First-principles data

Formula  Symmetry  Case  measured  Method  Calculated smallest direct gap [eV]
GeBi2Te4  R3m  -  GeBi2Te4 (alloy, R-3m): band gap 0.18 eV (10 K, photon-energy-dependent ARPES)  r2SCAN+rVV10  0.482
matlockite (PbFCl)  P4/nmm  -4.5% uniaxial strain along [001]  unstrained PbFCl (P4/nmm): optical gap 4.59 eV (single crystal, transmission edge)  DFT-LDA  3.269